Calculated properties

Within DFT-PBE, InBeAs [P6$_{3}$/mmc, No. 194] is found to have a formation energy per atom of 0.01 eV atom⁻¹. Within DFT-PBEsol, ordered Hf$_{0.5}$Zr$_{0.5}$SnO$_{4}$ [P422, No. 89] is found to have a formation energy per atom of -2.62 eV atom⁻¹. Within r²SCAN+rVV10, NbW$_{2}$TiSe$_{8}$ [Pmm2, No. 25] is found to have a formation energy per atom of -0.81 eV atom⁻¹. Within DFT-PBEsol, FePtPdNi [Pmmm] is found to have a formation energy per atom of -0.12 eV atom⁻¹. KWN2F [P4/mmm] was studied in PET-MAD-S 1.6 (machine-learned potential), where its formation energy per atom equals -1.02 eV atom⁻¹. GaInBi2 [P3m1] was studied in DFT-r2SCAN (remark: doubtful: it includes the strain energy of another functional's geometry), where its formation energy per atom equals -0.03 eV atom⁻¹. Cs2CuNiF6 [P4/mmm] was studied in PBE+U, where its formation energy per atom equals -2.41 eV atom⁻¹. Within DFT-r2SCAN, GaAl2P2As [Cm] (remark: doubtful: it includes the strain energy of another functional's geometry) is found to have a formation energy per atom of -0.62 eV atom⁻¹. In$_{2}$Ga$_{2}$As$_{3}$F$_{3}$ [R3, No. 146] was studied in DFT-r2SCAN (remark: doubtful: it includes the strain energy of another functional's geometry), where its formation energy per atom equals -0.96 eV atom⁻¹. Ca$_{2}$CdSb [Amm2, No. 38] was studied in PBE+D3(BJ) (remark: doubtful: it includes the strain energy of another functional's geometry), where its formation energy per atom equals -0.70 eV atom⁻¹. Within PET-OMAD-S (machine-learned potential), GeGaSbSe$_{4}$ [I$\bar{4}$m2, No. 119] is found to have a formation energy per atom of -0.20 eV atom⁻¹. cadmium metastannate [R32, No. 155] was studied in DFT-PBEsol, where its formation energy per atom equals -1.46 eV atom⁻¹. Within PET-OMAD-S (machine-learned potential), ZrTaSi2 [Pmc21] is found to have a formation energy per atom of -0.77 eV atom⁻¹. PbFe2OS2 [Pmmn] was studied in DFT (LDA) (remark: doubtful: it includes the strain energy of another functional's geometry), where its formation energy per atom equals -0.68 eV atom⁻¹. MnGaSe$_{2}$Br [P2/m, No. 10] was studied in MACE-MPA-0 (machine-learned potential) (remark: not the ground state), where its formation energy per atom equals -0.41 eV atom⁻¹. ReWSe$_{2}$Te$_{2}$ [P$\bar{6}$m2, No. 187] was studied in rev-vdW-DF2, where its formation energy per atom equals -0.06 eV atom⁻¹. La$_{2}$CCl [R$\bar{3}$m, No. 166] was studied in DFT-r2SCAN (remark: doubtful: it includes the strain energy of another functional's geometry), where its formation energy per atom equals -1.29 eV atom⁻¹. Within DFT-PBE, CsTiTeSe [Pmm2, No. 25] (remark: doubtful: it includes the strain energy of another functional's geometry) is found to have a formation energy per atom of -0.76 eV atom⁻¹. Li$_{2}$Mg$_{3}$As$_{2}$S [P4/mmm, No. 123] was studied in PET-OMAD-S (machine-learned potential), where its formation energy per atom equals -0.77 eV atom⁻¹. Within PET-OMat-S+D3(BJ) (machine-learned potential), LuScB$_{2}$S$_{6}$ [R$\bar{3}$, No. 148] is found to have a formation energy per atom of -1.23 eV atom⁻¹. Within PBE+U, CaNi$_{3}$Cr$_{4}$O$_{12}$ [Im$\bar{3}$, No. 204] is found to have a formation energy per atom of -1.89 eV atom⁻¹. Within PBE+D3(BJ), GeBiSbSe$_{4}$ [R3m, No. 160] is found to have a formation energy per atom of -0.09 eV atom⁻¹. Pt$_{2}$Al$_{3}$ [P$\bar{3}$m1, No. 164] was studied in MACE-MPA-0 (machine-learned potential), where its formation energy per atom equals -0.99 eV atom⁻¹. When it is measured, the formation enthalpy is -475 kJ/mol, or -0.9846 eV/atom (quoted from the de Boer and Pretorius compilations). Within PET-OMat-S (machine-learned potential), RuSnS$_{4}$ [Cmmm, No. 65] is found to have a formation energy per atom of -0.15 eV atom⁻¹.